Simulation summary

We ran hybrid DFT (HSE06) on the Te_Ru defect in Ba3 Ca1 O9 Ru2 [P6₃/mmc] (substituted fraction x = 1/4) (remark: not the ground state) and found that its computed gap between the highest occupied and lowest unoccupied levels is 1.276 eV, its total magnetic moment per cell is 8 μB and its highest spin moment of any atom is 1.646 μB.

We ran DFT (LDA) on the Zr_Hf defect in B6 Hf2 Sc1 [P3̄1m] (substituted fraction x = 1/12) (remark: doubtful: it includes the strain energy of another functional's geometry) and found that its ΔE_sub is 0.1 eV.

We ran AM05 on a two-dimensional (2D) nanosheet of Pt3 S2 Se1 Te3 (remark: doubtful) and found that its EA is 4.5 eV.

We ran DFT (PBEsol) on a (101) slab of Ag1 Ti2 [I4/mmm] (8.4 Å thick layer) and found that its N(E) within ~0.2 eV of EF is 1.252 states/eV per atom.

When the Pb_V defect (site 2 of 2) in Mo1 S8 Ti1 V2 [Pmm2] (substituted fraction x = 1/4) is calculated with r²SCAN+D3(BJ), the unit cell dimension a is 3.293 Å, the lattice constant b is 11.85 Å, the lattice constant c is 5.812 Å, the average distance from the dopant site to its 6 nearest neighbors is 2.634 Å and the relative change in volume per atom is 6.142 %.

We ran MS-B86bl on the (110) surface of MgSc3Au2 [P4/mmm] (9.7 Å film) (remark: doubtful: it includes the strain energy of another functional's geometry) and found that its surface energy σ is 1.1 J m-2.

When the Sb_Ge defect in Ge1 La3 Pt3 [P1̄] (substituted fraction x = 1/4) is calculated with MS0, the N(E) within ~0.4 eV of EF is 0.678 states/eV per atom.

We ran hybrid DFT (HSE06) on a (110) slab of In4 Rh5 Zr1 [P4/mmm] (6.9 Å thick layer) and found that its computed bandgap energy is 0.0 eV.

We ran rev-vdW-DF2 on Mo1 S1 Se5 Sn1 W1 [Cm] and found that its N(E) within ~0.4 eV of EF is 0.334 states/eV per atom and its E_mix (ref. SnWMoS₆ and SnWMoSe₆, both Cm) is -10.04 meV per atom.

We ran MACE-MPA-0+D3(BJ) (machine-learned potential) on Ba2ZnSn [Fm-3m] and found that its cell volume per atom is 35 Å^3/atom.

When the Au_Nb defect (11-fold site) in Nb5 Si3 [I4/mcm] (doped with 5% gold) is calculated with hybrid DFT (HSE06), the N(E) within ~0.4 eV of EF is 0.317 states/eV per atom.

As measured, LaBr3 (P63/m) has a band gap of 5.9 eV. We ran hybrid DFT (HSE06) on hexagonal LaBr₃ and found that its computed smallest direct gap is 4.650 eV.

When IrPS3Se [C2/m] is calculated with r²SCAN+D3(BJ)-ATM+SOC (remark: doubtful), the CBM effective mass is 0.87 m0.

We ran DFT (PBEsol) on Ag2 Hg1 Se1 Si1 Te3 [Cm] and found that its G_VRH is 12.63 GPa, its Hill Young's modulus EH is 34.39 GPa, its VRH Poisson's ratio is 0.362, its polycrystalline P-wave velocity is 2.999 km/s, its transverse acoustic velocity vT in polycrystalline form is 1.395 km/s and its θD from the mean sound velocity is 152.2 K.

When a (010) slab of P1 Ru1 Se1 [P2₁/c] (8.9 Å thick layer) is calculated with rev-vdW-DF2 (remark: doubtful: it includes the strain energy of another functional's geometry), the surface energy σ is 1.5 J m-2.

We ran DFT (r2SCAN) on Ti substituting for Sc (site 2 of 2) in Sc6SiSe3S2 [C2/m] (1 in 18) and found that its ΔE_sub is 1.4 eV.

We ran r²SCAN+D3(BJ)-ATM on the Ta_Hf defect (site 1 of 3) in Hf3 S8 V1 [P2/m] (substituted fraction x = 1/6) and found that its N(E) within ~0.4 eV of EF is 0.302 states/eV per atom, its spin polarization P close to the Fermi level is 57.24 %, its total magnetic moment per cell is 2.442 μB and its highest spin moment of any atom is 1.325 μB.

When As2 Cl1 Cu2 F9 [P1] (dopant pair: middle) is calculated with r²SCAN+D3(BJ) (remark: not the ground state), the unit cell dimension a is 7.015 Å, the lattice constant b is 8.386 Å, the lattice constant c is 8.389 Å and the d_min(Cl–Cl) is 3.314 Å.

When Ba3 Ir1 O6 [C2/m] is calculated with hybrid DFT (HSE06), the highest spin moment of any atom is 1.726 μB.

As measured, Pt1 S2 (P-3m1) has a formation enthalpy of -108.8 kJ/mol, or -0.3759 eV/atom. We ran DFT (r2SCAN) on Pt1 S2 [Fd3̄m] and found that its formation energy per atom is -0.5 eV/atom.

When a neutral Mo-on-W antisite (next to 2 Mo and 6 W) in W8Mo [I4/mmm] (27-atom cell) is calculated with r²SCAN+SOC, the N(E) within ~0.4 eV of EF is 0.441 states/eV per atom.

When In substituting for Ga in orthorhombic LaGaO3 [Pnma] (1 in 8) is calculated with hybrid DFT (HSE06), the ΔE_sub is 1.5 eV.

We ran DFT (PBEsol) on the Sn_Cu defect in Cu2 O1 [Pn3̄m] (substituted fraction x = 1/16) and found that its ΔE_sub is 0.4 eV.

When the Sn_Ge× defect (site 5 of 6) in Ge3 Sn1 [P3m1] (Sn-rich case, periodic cell with 32 atoms) is calculated with DFT (r2SCAN), the ΔEf is 0.2 eV.